Simulation summary

MACE-MPA-0 (machine-learned potential) run on TiTaGe2 [#71] finished: K0 = 174 GPa
GGA-PBE run on AlGa4InN6 [#8] finished: K0 = 166 GPa
GGA-PBEsol run on Mg3AsH3 [#221] finished: K0 = 49 GPa
r²SCAN run on InAg2Mg [#225] finished: K0 = 81 GPa
DFT-LDA run on MgAu3 [#221] finished: K0 = 144 GPa
GGA-PBEsol run on Li5HfNAs2 [P4/mmm] finished: K0 = 68 GPa
GGA-PBEsol run on HgCu2Cl4 [#121] finished: K0 = 19 GPa
PET-OMat-S (machine-learned potential) run on TaWRh6 [P4/mmm] finished: K0 = 261 GPa
GGA-PBE run on rock-salt InN [#225] finished: K0 = 159 GPa [experiment: bulk modulus 170 GPa]
PET-OMat-S (machine-learned potential) run on In3GaAl2N6 [Cm] finished: K0 = 144 GPa
PET-OMAD-S (machine-learned potential) run on SnSi4C5 [Cm] finished: K0 = 193 GPa
MACE-MPA-0 (machine-learned potential) run on zinc-blende GaAs finished: K0 = 65 GPa [experiment: bulk modulus 75.5 GPa]
DFT-LDA run on La2Se3 [R-3m] finished: K0 = 29 GPa
SevenNet-l3i5 (machine-learned potential) run on Pb2SnHfO6 [R3m] finished: K0 = 119 GPa
PET-OMAD-S (machine-learned potential) run on Sn2Ir [#225] finished: K0 = 120 GPa
PET-OMAD-S+D3(BJ) (machine-learned potential) run on Al3Ga3As4Bi2 [#8] finished: K0 = 60 GPa
PET-OMAD-S (machine-learned potential) run on Sn2Sc2Ca [#99] finished: K0 = 31 GPa
SevenNet-0 (machine-learned potential) run on MnCdS2 [#122] finished: K0 = 54 GPa
optB88-vdW run on Ir3Ta [#221], in the unit cell of FeIr3 finished: K0 = 461 GPa
GGA-PBEsol run on NbSiC2 [#186] finished: K0 = 201 GPa
MACE-MPA-0 (machine-learned potential) run on BiRuO3 [R3c] finished: K0 = 123 GPa
GGA-PBEsol run on AlGaAg2O4 [#164] finished: K0 = 163 GPa
DFT-LDA run on MgGeN2 [P3m1], on the lattice of MgSiN2 finished: K0 = 209 GPa
PET-OMat-S (machine-learned potential) run on AlInPSb [#160] finished: K0 = 53 GPa
rigid-ion Morse (force field) run on Sr2SnTiO6 [P4/mmm] finished: K0 = 162 GPa
GGA-PBEsol run on luzonite-type Ga0.75In0.25N finished: K0 = 171 GPa
DFT-LDA run on RuP2 [Pnnm], on the lattice of RuAs2 finished: K0 = 92 GPa
MACE-MPA-0 (machine-learned potential) run on ordered Sc0.5In0.5N [#156] finished: K0 = 110 GPa
SevenNet-l3i5 (machine-learned potential) run on Y4PTe3 [Pm-3m] finished: K0 = 65 GPa
GGA-PBE run on CdS [#186] finished: K0 = 53 GPa [experiment: CdS (wurtzite, P63mc): bulk modulus 62 GPa (298 K)]
GGA-PBE run on RhFe3N [#221] (remark: doubtful) finished: K0 = 201 GPa
revPBE run on Al2Pt [#123] finished: K0 = 124 GPa